C$_4$HfNb$_2$Ta (R3m) was studied in HSE06, where its calculated band gap E$_g$ equals 0.00 eV.
Within HSE06+D3(BJ), Bi$_5$SbSe$_3$Te$_6$ (Cm) is found to have a calculated band gap E$_g$ of 0.67 eV.
A (11$\bar{2}$0)-cut slab of AsCuSr (around 8 Å in thickness, indices relative to the ordered structure's axes, outermost As exchanged for Bi) was studied in HISS, where its calculated band gap E$_g$ equals 0.00 eV.
Ge$_2$Ni$_3$Pd$_3$Si (P$\bar{6}$2m) was studied in r2SCAN+rVV10, where its calculated band gap E$_g$ equals 0.00 eV.
Within HSE06+D3(BJ), a 2D sheet of SSe$_9$Sn$_3$Ti$_2$ (Cm) (2-layer stack) is found to have a calculated band gap E$_g$ of 0.00 eV.
Ca$_5$MnP$_4$ (010) (Cm) (film thickness 4.0 Å) was studied in HSE06 (remark: not the ground state), where its calculated band gap E$_g$ equals 1.56 eV.
Bi$_2$Li$_4$Sr (C2/m) was studied in r2SCAN, where its calculated band gap E$_g$ equals 0.90 eV.
In$_2$S (10$\bar{1}$0) (P31m) (film thickness 17.1 Å) was studied in BEEF-vdW, where its calculated band gap E$_g$ equals 0.22 eV.
Within HSE06, CuNbRu (I4mm) is found to have a calculated band gap E$_g$ of 0.00 eV.
Within HSE12, AlGa$_2$Pt$_2$ (P$\bar{3}$m1) is found to have a calculated band gap E$_g$ of 0.00 eV.
FeGaHf$_4$ (110) (P4/mcc) (film thickness 9.0 Å) was studied in PBEsol, where its calculated band gap E$_g$ equals 0.00 eV.
Within EV93, a 2D sheet of GeS (P3m1) (2-layer stack) is found to have a calculated band gap E$_g$ of 1.51 eV. In the lab, GeS (Pnma) shows a band gap of 1.6 eV (nanostructure, 60 layers, absorption edge).